Calculated properties

Q: What does PBE give for a neutral Ru vacancy (VRu) in Ru2CaBa3O9 (space group P-3m1) (30-atom supercell)?
A: The average DOS within approximately ±0.4 eV of the Fermi level is 0.611 states/eV per atom.

Task: estimate the PBE+D3(BJ) result for In substituting for V (next to 3 Se and 3 Te) in V2S2SeTe (space group P3m1) (8.33% In).
Answer: average DOS within approximately ±0.4 eV of the Fermi level 0.580 states/eV per atom, spin polarization near the Fermi level -4.09 %, M_tot per cell 9.988 μB and maximum spin magnetic moment on a single atom 1.237 μB

Task: estimate the rSCAN result for Zr at the Nb position (ZrNb) in AlNbTiC (space group P-3m1) (doped with 25% zirconium).
Answer: average DOS within approximately ±0.4 eV of the Fermi level 0.333 states/eV per atom

Task: estimate the PBEsol result for Sn at the Bi position (SnBi) (next to 3 Ag, 1 Cu and 10 Li) in Bi2CuAgLi4 (space group R3m) (doped with 25% tin).
Answer: average DOS within approximately ±0.4 eV of the Fermi level 0.128 states/eV per atom

Q: What does PBEsol give for a neutral N interstitial defect (N_i) in Pb2Ag5O6 (space group P-31m) (26-atom supercell)?
A: The average DOS within approximately ±0.4 eV of the Fermi level is 0.169 states/eV per atom.

Task: estimate the PBE result for C at the N position (CN) in ordered W0.5Mo0.5N (space group P6_3/mmc) (1 out of 16).
Answer: average DOS within approximately ±0.4 eV of the Fermi level 0.400 states/eV per atom

Task: estimate the PW91 result for MoCrN2 (space group Pmm2) (remark: doubtful).
Answer: average DOS within approximately ±0.4 eV of the Fermi level 0.672 states/eV per atom

Q: What does PW91 give for CoTiGe (space group P-62m)?
A: The average DOS within approximately ±0.4 eV of the Fermi level is 0.815 states/eV per atom, the spin polarization near the Fermi level is 3.91 % and the maximum spin magnetic moment on a single atom is 0.187 μB.

Q: What does PBE give for Al2NiCo (space group P4/mmm)?
A: The average DOS within approximately ±0.4 eV of the Fermi level is 0.525 states/eV per atom, the spin polarization near the Fermi level is 1.56 % and the maximum spin magnetic moment on a single atom is 0.514 μB.

Task: estimate the PBE result for Sb substituting for Si (site 4 of 4) in IrPt3Si4 (space group Pm) (1 in 16).
Answer: average DOS within approximately ±0.4 eV of the Fermi level 0.250 states/eV per atom

Q: What does LDA give for C15 Fe2Zr?
A: The average DOS within approximately ±0.4 eV of the Fermi level is 1.151 states/eV per atom, the spin polarization near the Fermi level is -16.52 % and the maximum spin magnetic moment on a single atom is 1.483 μB.
Experiment gives Fe2Zr (Fd-3m) an ordered moment of 2.11 μB (single crystal, for Fe, 4.2 K, polarized and unpolarized neutron diffraction).

Q: What does LDA give for I at the Se position (ISe) (site 1 of 4) in ordered W0.5Mo0.5SeTe (space group Pm) (doped with 12.5% iodine) (remark: doubtful: the average over energy may be far from the value at the Fermi level itself, and can even change the other way)?
A: The average DOS within approximately ±0.4 eV of the Fermi level is 0.325 states/eV per atom.

Q: What does PBE+D3(BJ) give for P at the Se position (PSe) (site 3 of 5) in ordered HfSe1.25Te0.75 (space group Cm) (doped with 10% phosphorus)?
A: The average DOS within approximately ±0.4 eV of the Fermi level is 0.214 states/eV per atom.

Task: estimate the PBE result for MnS2 (space group Fd-3m).
Answer: average DOS within approximately ±0.4 eV of the Fermi level 0.358 states/eV per atom and maximum spin magnetic moment on a single atom 2.710 μB
Measurements on MnS2 (Pa-3) find an ordered moment of 5 μB (for Mn, 4.2 K).

Q: What does LAK give for neutral antisite S on the Sb sublattice (SSb) in ullmannite NiSbS (24-atom supercell)?
A: The average DOS within approximately ±0.4 eV of the Fermi level is 0.491 states/eV per atom.

Task: estimate the PBEsol result for Y at the Sc position (YSc) in ScTe (space group P6_3/mmc) (doped with 25% yttrium).
Answer: average DOS within approximately ±0.4 eV of the Fermi level 0.535 states/eV per atom

Q: What does LDA give for Au at the Co position (AuCo) (site 1 of 2) in NiCo3Si8 (space group Cmmm) (1 out of 6)?
A: The average DOS within approximately ±0.4 eV of the Fermi level is 0.209 states/eV per atom.

Q: What does LDA give for Ta substituting for Nb (site 1 of 5) in NbSiC2 (space group Pm) (10% Ta)?
A: The average DOS within approximately ±0.4 eV of the Fermi level is 0.325 states/eV per atom.

Task: estimate the r²SCAN result for WC-type MoN.
Answer: average DOS within approximately ±0.4 eV of the Fermi level 0.541 states/eV per atom

Q: What does optB88-vdW give for ordered TiGe0.5Si1.5 (space group C2)?
A: The average DOS within approximately ±0.4 eV of the Fermi level is 0.363 states/eV per atom.

Task: estimate the r2SCAN+rVV10 result for As substituting for Si (site 4 of 4) in W3MoSi8 (space group P2/m) (1 in 16).
Answer: average DOS within approximately ±0.4 eV of the Fermi level 0.153 states/eV per atom

Q: What does MS2 give for Bi at the Sn position (BiSn) (next to 3 Ge and 1 Si) in ordered Si0.5Ge0.25Sn0.25 (space group P3m1) (doped with 25% bismuth) (remark: doubtful)?
A: The average DOS within approximately ±0.4 eV of the Fermi level is 0.221 states/eV per atom.

Q: What does r²SCAN give for Al8CuCoRu2 (space group P4/mmm)?
A: The average DOS within approximately ±0.4 eV of the Fermi level is 0.318 states/eV per atom, the isotropic shear modulus μ (Hill approximation) is 74.71 GPa, the VRH Young's modulus is 187.5 GPa and the maximum zone-centre vibrational frequency of the computational cell is 458.0 cm^-1.

Q: What does LDA give for Nb3Ta2HfN6 (space group Pm)?
A: The average DOS within approximately ±0.4 eV of the Fermi level is 0.279 states/eV per atom.

Q: What does PBE give for CoFe5Mn2 (space group C2/m)?
A: The average DOS within approximately ±0.4 eV of the Fermi level is 1.138 states/eV per atom, the spin polarization near the Fermi level is 37.18 % and the maximum spin magnetic moment on a single atom is 2.299 μB.

Task: estimate the PBEsol result for C at the N position (CN) (next to 3 In and 3 Ti) in InTi2N3 (space group P-3m1) (1 out of 12).
Answer: average DOS within approximately ±0.4 eV of the Fermi level 0.281 states/eV per atom

Task: estimate the r²SCAN result for a neutral B interstitial defect (B_i) in hexagonal close-packed Ru (36-atom supercell).
Answer: average DOS within approximately ±0.4 eV of the Fermi level 0.774 states/eV per atom

Q: What does optB88-vdW give for Janus PtSSe (remark: doubtful)?
A: The average DOS within approximately ±0.4 eV of the Fermi level is 0.186 states/eV per atom.

Task: estimate the PBE result for N at the O position (NO) (2-fold site) in TaCu2LaBa2O8 (space group P4/mmm) (1 out of 16) (remark: doubtful).
Answer: average DOS within approximately ±0.4 eV of the Fermi level 0.319 states/eV per atom

Task: estimate the PBE+D3(BJ) result for Ge2Si4C (space group Cm).
Answer: average DOS within approximately ±0.4 eV of the Fermi level 0.067 states/eV per atom

Q: What does r2SCAN+D3(BJ) give for a neutral S vacancy (site 3 of 4) in NbW2MoS8 (space group P-6m2) (36-atom cell)?
A: The average DOS within approximately ±0.4 eV of the Fermi level is 0.198 states/eV per atom.

Q: What does revTPSS give for a neutral Ta vacancy (VTa) (site 1 of 2) in TaC (space group P6_3mc) (32-atom supercell)?
A: The average DOS within approximately ±0.4 eV of the Fermi level is 0.376 states/eV per atom.